Simulation summary

[revPBE+D3(BJ)] rutile SnO2 [P42/mnm], -1.5% biaxial strain in the (001) plane: effective mass of electrons = 0.14 m₀; vs lab value: unstrained SnO2 (P42/mnm): electron mass = 0.3 m_e (density-of-states)
[WC] hcp Ti: mean atomic volume = 16.8 Å³ per atom; vs lab value: volume = 17.66 Å³/atom (diffraction)
[PBEsol] cubic Mg1 O4 Zn3 [Pm-3m, cubic]: mean atomic volume = 9.7 Å³ per atom
[PET-OMAD-S (machine-learned potential)] tetragonal Bi1 Sr2 [I4/mmm, tetragonal]: single-crystal elastic constant C44 = 17.85 GPa, polycrystalline Poisson's ratio ν (Hill average) = 0.193, longitudinal acoustic velocity (polycrystalline average) = 3.054 km s⁻¹, polycrystalline transverse sound velocity = 1.883 km s⁻¹, Debye temperature from elastic wave velocities = 184.2 K
[PBEsol] AlB2-type YB2, (10-10) in-plane biaxial strain of +1.5%: c-axis lattice parameter = 3.878 Å, volumetric mass density = 5.046 g cm⁻³, mean NN distance = 2.149 Å, shortest B–neighbor distance in the first coordination shell = 1.871 Å, longest B–X distance (X = first-shell neighbor) = 1.915 Å, ε_zz (z normal to the (10-10) plane) = -0.510 %; vs lab value: unstrained YB2 (AlB2 type, P6/mmm): density = 5.07 g/cm³ (calculated from lattice constants, X-ray density); unstrained YB2 (P6/mmm): a = 3.304, c = 3.843 Å (polycrystal, X-ray diffraction)
[PBEsol+D3] fluorite-type BaF2: mean atomic volume = 19.2 Å³ per atom; vs lab value: volume = 19.86 Å³/atom (diffraction)
[PBEsol] CrB-type NbB: resistivity ρ at 300 K = 9.0 μΩ-cm; vs lab value: resistivity = 64.5 μΩ cm (CrB type, ceramic, hot-pressed)
[PBEsol] tetragonal Au2 Lu1 [I4/mmm, tetragonal]: mean atomic volume = 19.3 Å³ per atom
[r2SCAN] hcp Y [P63/mmc, hexagonal], (0001)-plane biaxial strain: +1.5%, cell clamped out of plane: density of states within about 0.2 eV of the Fermi energy = 1.869 states/eV per atom, average Fermi velocity = 2.827 10⁵ m/s, directionally averaged bare plasma frequency = 3.824 eV, basal-plane Drude plasma energy ħω_p = 3.135 eV, free-carrier plasma energy in the c direction = 4.922 eV, orientation-averaged ρλ product = 11.16 10⁻¹⁶ Ω m²
[PBEsol] maldonite (Au2Bi), at a pressure of 4 GPa: incompressibility = 144 GPa
[PBE] tetragonal Al2 Ga1 In1 N4 [I-4, tetragonal]: theoretical E_g = 2.12 eV
[MACE-MPA-0 (machine-learned potential)] tetragonal Al2 Cu1 Ru1 [P4/mmm, tetragonal]: mean atomic volume = 13.4 Å³ per atom